DFT results

Within PET-OMat-S (machine-learned potential), tetragonal tungstic oxide in P4/ncc, tetragonal is found to have a volume of 14.3 Å³ per atom. Measurements on WO3 (P4/ncc) find a volume of 13.74 Å³/atom (diffraction).

ScVMo2 in P2/m (+1.5% biaxial strain in the (010) plane) was studied in LDA, where its density of states within about 0.2 eV of the Fermi level equals 1.002 states/eV per atom and its mean Fermi velocity equals 3.779 10⁵ m/s.

Within AM05, V5B2Si in I4/mcm, tetragonal (ε_biax = +2% in the (001) plane) is found to have a density of states within about 0.4 eV of the Fermi level of 0.496 states/eV per atom, an energy relative to the unstrained cell of 14.24 meV/atom and a mean in-plane stress, positive in tension of 10.19 GPa.

Within r²SCAN+D3(BJ), GaS (gallium(II) sulfide) in P6_3mc, hexagonal is found to have a theoretical smallest direct gap of 2.147 eV. In the lab, GaS (P63/mmc) shows a smallest direct gap of 3.05 eV.

Within PBE+U, Ag2NiCrF7 in Imma, orthorhombic is found to have a lattice constant a of 7.476 Å, a lattice constant b of 10.50 Å and a lattice constant c of 7.720 Å. Measurements on it find a = 7.305, b = 10.285, c = 7.673 Å (powder, on the paper's own axes).

Tl2SnPbI6 in P4/mmm, tetragonal was studied in LDA, where its theoretical smallest direct gap equals 0.458 eV.

MnFeNi6 in P4/mmm, tetragonal (ε_biax = -2.4% in the (110) plane) was studied in PW91, where its density of states within about 0.2 eV of the Fermi level equals 0.815 states/eV per atom, its spin polarisation near the Fermi level equals -28.75 % and its largest spin moment on one atom equals 3.226 μB.

A nanosheet of HfSe2 (hafnium diselenide) was studied in r2SCAN, where its electron affinity equals 4.95 eV.

Within PET-OMat-S (machine-learned potential), HfSnSe4 in P-4m2, tetragonal is found to have a volume of 25.7 Å³ per atom.

Ba2InNbO6 in P4/mmm was studied in PBE (remark: doubtful: the gap is so narrow that the bands may be inverted), where its mean electron mass equals 0.47 electron masses.

Within r2SCAN, AuIn4 in I4/mmm, tetragonal is found to have a density of 9.077 g/cm³, a mean distance to the nearest neighbour of 3.116 Å, a lattice constant a of 3.376 Å, a lattice constant c of 21.07 Å and a mean distance from the Au site to its 12 nearest neighbours of 3.104 Å.

Within r2SCAN, Y2TiAlO6 in P4/mmm is found to have a net moment of 0.08 μB per atom.